Calculated properties

Q: What does PET-OMAD-S (machine-learned potential) give for Ti₂VCN₂ [Imm2]?
A: The volume is 9.2 Å3/atom.

When MgSb2O6 (P42/mnm) is measured, the volume is 10.97 Å³/atom (diffraction).
Task: estimate the r2SCAN+D3(BJ) result for magnesium antimonate [C2/m].
Answer: volume 12.2 Å3/atom

Experiment gives AgTlSe2 (P-31m) a volume of 28.01 Å³/atom (diffraction).
Q: What does HSE06 give for chalcopyrite AgTlSe2 [I-42d]?
A: The volume is 29.3 Å3/atom.

Task: estimate the LDA result for SrCa₂NSb [P4/mmm].
Answer: volume 23.1 Å3/atom

Q: What does EAM (force field) give for TiCoAl [I4mm] (-1% [001] uniaxial strain) (remark: doubtful: it relaxed to a cell whose proportions differ from the given one's by over 8%)?
A: The volume is 15.0 Å3/atom.

Q: What does MACE-MPA-0 (machine-learned potential) give for ordered SnS₀.₄Se₀.₆ [I4/mmm]?
A: The volume is 26.7 Å3/atom.

In the lab, ZnTe (F-43m) shows a volume of 28.22 Å³/atom (diffraction).
Task: estimate the AM05 result for zinc telluride.
Answer: volume 28.2 Å3/atom

Experiment gives NaNCO (R3m) at ambient pressure a volume of 13.93 Å³/atom (diffraction).
Q: What does LDA give for NaNCO [R3m] (at 2.5 gigapascals)?
A: The volume is 12.1 Å3/atom.

Task: estimate the PBEsol result for TiNiIn [P-62m].
Answer: volume 15.5 Å3/atom

Task: estimate the PET-OMat-S (machine-learned potential) result for BaNi₂As₂ [P-3m1].
Answer: volume 21.1 Å3/atom

Q: What does r2SCAN give for WVGeSi₃ [Cm]?
A: The volume is 13.4 Å3/atom.

Task: estimate the LDA result for SrHfAu2 [P4/mmm].
Answer: volume 21.2 Å3/atom